Computed values

PbSi4C (Imm2) | PET-OMat-S (machine-learned potential) | mean atomic volume: 19.6 Å^3/atom
MgRuIn (Pmmm) | DFT-LDA | mean atomic volume: 19.5 Å^3/atom
SnSiO4 (Cmmm), +2% biaxial strain in the (010) plane | r²SCAN | strain energy: 17.44 meV atom⁻¹ | mean in-plane normal stress in the tension-positive convention: 14.00 GPa
Sr3La4O9 (R3) | MACE-MPA-0 (machine-learned potential) | mean atomic volume: 18.9 Å^3/atom
YAlF6 (Fm-3m) | TM | theoretical smallest direct gap: 7.174 eV
ZnSiN2 (R3m), at 6 GPa | r²SCAN | mean atomic volume: 10.2 Å^3/atom
antiperovskite Sr3PbO (Pm-3m), +2% biaxial strain in the (110) plane, other dimensions held | r²SCAN | lowest Γ-point phonon frequency excluding acoustic modes (imaginary reported as negative): 56.98 cm-1
Ga5Al2As4Sb3 (R3m), -1.5% biaxial strain in the (10-10) plane, other dimensions held | SevenNet-0 (machine-learned potential) | strain energy: 4.316 meV atom⁻¹ | mean in-plane normal stress in the tension-positive convention: -1.820 GPa
SrMoF6 (P312) | HISS | theoretical band-gap energy: 3.49 eV
Cu2C (Fm-3m) | DFT-LDA | C44: 51.97 GPa | Poisson's ratio ν_H in the Hill approximation: 0.345 | polycrystalline longitudinal elastic wave velocity v_l: 6.356 km/s | polycrystalline shear wave velocity: 3.089 km/s | Debye temperature (elastic): 484.4 K
ZnTa2O6 (C2) | GGA-PBEsol | mean atomic volume: 12.3 Å^3/atom [experiment: ZnTa2O6 (Pbcn): volume = 11.32 Å³/atom (diffraction)]
LiAgAl2Te4 (I-42m) | GGA-PBEsol | C44: 16.55 GPa | highest phonon frequency at q = 0 for the cell used in the calculation: 364.5 cm-1 | Poisson's ratio ν_H in the Hill approximation: 0.335 | polycrystalline longitudinal elastic wave velocity v_l: 3.506 km/s | polycrystalline shear wave velocity: 1.746 km/s | Debye temperature (elastic): 189.0 K
Lu2BiSbO8 (C2) | GGA-PBEsol (remark: without LO-TO splitting) | maximum zone-center phonon frequency (no LO-TO splitting): 674 cm-1
In3AlGa3SbAs6 (Cm) | GGA-PBEsol | G_VRH: 32.12 GPa | VRH-averaged elastic modulus E: 81.64 GPa | highest phonon frequency at q = 0 for the cell used in the calculation: 335.2 cm-1 | mixing energy relative to In3Ga4SbAs6 and In3Al4SbAs6 in the Cm structure: -0.349 meV atom⁻¹ | Poisson's ratio ν_H in the Hill approximation: 0.271 | Vickers hardness predicted by an empirical model: 4.850 GPa
hexagonal Lu2O3 | SevenNet-l3i5 (machine-learned potential) | mean atomic volume: 12.7 Å^3/atom [experiment: Lu2O3 (I213): volume = 14.02 Å³/atom (diffraction)]
LiRuF6 (R-3) | GGA-PBEsol | mean atomic volume: 13.3 Å^3/atom